{"formula": "InAl2P3", "sg": "C2/m", "case": "at 1.5 GPa", "xc": "HSE06 hybrid DFT", "calculated Eg (direct) [eV]": 1.290}
{"formula": "ZrMnTe₄", "sg": "P3̄m1", "xc": "MGGAC", "net magnetic moment μ [μB/atom]": 0.5}
{"formula": "PbSiGe₂", "sg": "Pmm2", "xc": "r2SCAN meta-GGA", "unit-cell parameter a [Å]": 4.170, "b [Å]": 4.174, "c lattice constant [Å]": 12.02, "crystallographic density Dx [g cm⁻³]": 6.039, "mean nearest-neighbour (NN) spacing [Å]": 2.515, "minimum first-shell coordination distance d_min of Si [Å]": 2.456}
{"formula": "Ga₂Te₅", "sg": "Cmc2₁", "case": "-0.8% uniaxial strain along [100]", "xc": "r²SCAN+D3(BJ)", "atomic volume [Å3/atom]": 32}
{"formula": "ZrCoNiCu", "sg": "Pmmm", "case": "on the lattice of TiCoNiCu", "xc": "r2SCAN meta-GGA", "electronic density of states near the Fermi level (within about 0.2 eV) [states/eV per atom]": 0.174, "average band velocity magnitude at EF [10⁵ m/s]": 4.121, "shear modulus (VRH average) [GPa]": 117.2, "E_Hill [GPa]": 309.8, "maximum atom-resolved spin moment [Bohr magnetons]": 0.000, "VRH Poisson's ratio": 0.321}
{"formula": "WV₃O₈", "sg": "Cmmm", "case": "-1% biaxial strain in the (001) plane", "xc": "PET-OMat-S (machine-learned potential)", "atomic volume [Å3/atom]": 11}
{"formula": "Mg₄Pt₂GaSn", "sg": "P6̄m2", "case": "+1% uniaxial strain along [1-100], other dimensions held", "xc": "r²SCAN-L", "electronic density of states near the Fermi level (within about 0.2 eV) [states/eV per atom]": 0.183}
{"formula": "CaPbSn2O6", "sg": "Pmm2", "case": "at 12 GPa", "xc": "r2SCAN meta-GGA", "unit-cell parameter a [Å]": 3.962, "b [Å]": 7.942, "c lattice constant [Å]": 4.006, "crystallographic density Dx [g cm⁻³]": 7.651, "mean nearest-neighbour (NN) spacing [Å]": 2.089, "minimum first-shell coordination distance d_min of O [Å]": 1.967}
{"formula": "Al6As5Sb", "sg": "Pm", "xc": "GFN1-xTB (tight binding)", "atomic volume [Å3/atom]": 22}
{"formula": "BaCaMnO4", "sg": "I4mm", "case": "+1.5% uniaxial strain along [001]", "xc": "HSE06 hybrid DFT", "unit-cell parameter a [Å]": 3.788, "c lattice constant [Å]": 13.02, "crystallographic density Dx [g cm⁻³]": 5.271, "mean nearest-neighbour (NN) spacing [Å]": 2.077, "minimum first-shell coordination distance d_min of Ca [Å]": 2.434, "longest Ca bond length in the first coordination shell [Å]": 2.985}
{"formula": "ZrTeS₄", "sg": "P2/m", "xc": "DFT (PBEsol)", "remark": "doubtful: it includes the strain energy of another functional's geometry", "formation enthalpy [eV per atom]": -0.8}
{"formula": "In₂AlP₃", "sg": "Imm2", "case": "on the lattice of In2AlAs3", "xc": "DFT (PBEsol)", "lowest zone-center optical phonon frequency (negative if imaginary) [cm⁻¹]": 69.68}
{"formula": "K₂CaPbBr₆", "sg": "Fm3̄m", "xc": "vdW-DF-cx", "average electron effective mass [m₀]": 0.43}
{"formula": "Cu₅Zn₄In", "sg": "P4/mmm", "xc": "r²SCAN+SOC", "calculated VBM–CBM gap [eV]": 0.0}
{"formula": "C₂₈H₂₄N₂O₄S₄", "sg": "P1̄", "case": "at 0.5 GPa", "xc": "r²SCAN+D3(BJ)", "average electron effective mass [m₀]": 2.00}
{"formula": "VWTi₂C₄", "sg": "R3̄m", "xc": "r2SCAN meta-GGA", "spectral reflectance at 589 nm [%]": 43.60, "n(589 nm)": 3.273, "optical extinction coefficient at a wavelength of 589 nm": 2.226, "n(193 nm)": 2.058, "optical extinction coefficient at a wavelength of 193 nm": 2.410}
{"formula": "antiperovskite Ca3SnO", "sg": "Pm-3m", "xc": "r2SCAN meta-GGA", "formation enthalpy [eV per atom]": -1.8}
{"formula": "FePdP", "sg": "P4/nmm", "xc": "rVV10", "bulk modulus B [GPa]": 159}
{"formula": "UCu2P2O10", "sg": "C2/m", "case": "+3% biaxial strain in the (010) plane, other dimensions held", "xc": "r2SCAN meta-GGA", "maximum atom-resolved spin moment [Bohr magnetons]": 0.708, "strain energy [meV/atom]": 14.17, "mean in-plane stress (negative in compression) [GPa]": 5.428}
{"formula": "MoGeO₄", "sg": "Pmmm", "xc": "HSE06 hybrid DFT", "calculated VBM–CBM gap [eV]": 0.0}
{"formula": "ordered In₀.₅Sc₀.₅N", "sg": "P3̄m1", "xc": "PET-OMat-S (machine-learned potential)", "elastic modulus C44 [GPa]": 92.25, "VRH Poisson's ratio": 0.314, "isotropic aggregate VP [km s⁻¹]": 6.383, "transverse acoustic velocity vT in polycrystalline form [km s⁻¹]": 3.322, "elastic Debye temperature θD [K]": 454.8}
{"formula": "Al4BP5", "sg": "R3m", "xc": "PET-OMAD-S (machine-learned potential)", "shear modulus (VRH average) [GPa]": 46.26, "E_Hill [GPa]": 118.5, "elastic modulus C11 [GPa]": 149.6, "elastic modulus C12 [GPa]": 58.68, "elastic modulus C13 [GPa]": 50.72, "elastic modulus C33 [GPa]": 195.6}
{"formula": "ZrTe₅", "sg": "Cmcm", "case": "+1.5% uniaxial strain along [001]", "experiment": "ZrTe5 (orthorhombic Cmcm): a = 3.98, b = 14.5, c = 13.72 Å (earlier experimental structure determination, on the paper's own axes); unstrained ZrTe5 (Cmcm): density = 6.102 g/cm³ (X-ray lattice constants)", "xc": "r²SCAN+D3(BJ)", "unit-cell parameter a [Å]": 4.000, "b [Å]": 14.73, "c lattice constant [Å]": 13.88, "crystallographic density Dx [g cm⁻³]": 5.922, "mean nearest-neighbour (NN) spacing [Å]": 2.883, "minimum first-shell coordination distance d_min of Zr [Å]": 2.961}
{"formula": "Ca₈Pd₅AuZn₂", "sg": "Fmm2", "case": "Fmm2 order with 17% unlike pairs", "xc": "HSE06 hybrid DFT", "electronic density of states near the Fermi level (within about 0.4 eV) [states/eV per atom]": 0.366}
{"formula": "MgZnTe2", "sg": "Pmn21", "case": "+2% uniaxial strain along [100]", "xc": "PET-MAD-S 1.6+D3(BJ) (machine-learned potential)", "atomic volume [Å3/atom]": 31}
{"formula": "TaZrInAl", "sg": "P4mm", "xc": "HSE06 hybrid DFT", "calculated VBM–CBM gap [eV]": 0.0}
{"formula": "Y₄RuNi₃", "sg": "I4/mmm", "case": "I4/mmm order with 50% unlike pairs", "xc": "WC", "remark": "doubtful: it includes the strain energy of another functional's geometry", "ΔE relative to the P4/mmm configuration [meV/atom]": 5.249}
{"formula": "Cu3Au-type PdCu₃", "case": "+0.75% uniaxial strain along [110]", "xc": "OFR2", "remark": "doubtful: the k-mesh, or the interpolation on it, may be too coarse", "electronic density of states near the Fermi level (within about 0.2 eV) [states/eV per atom]": 0.382, "average band velocity magnitude at EF [10⁵ m/s]": 6.927}
{"formula": "ordered In₀.₅Al₀.₅S", "sg": "Cm", "xc": "PET-OMAD-S (machine-learned potential)", "lowest zone-center optical phonon frequency (negative if imaginary) [cm⁻¹]": 26.89}
{"formula": "CdAsP", "sg": "C2", "xc": "r2SCAN meta-GGA", "minimum first-shell coordination distance d_min of Cd [Å]": 2.860, "longest Cd bond length in the first coordination shell [Å]": 2.981}
{"formula": "Hf₃Sn₅C₄S₂O₂", "sg": "Pm", "xc": "DFT (PBEsol)", "average distance from the Sn site to the atoms in its nearest-neighbour shell [Å]": 2.595}
{"formula": "Ba₂FeNbO₆", "sg": "P4/mmm", "case": "started as P4/mmm", "xc": "DFT-LDA", "electronic density of states near the Fermi level (within about 0.2 eV) [states/eV per atom]": 0.270, "DOS spin polarization near EF [%]": -42.08, "maximum atom-resolved spin moment [Bohr magnetons]": 3.237}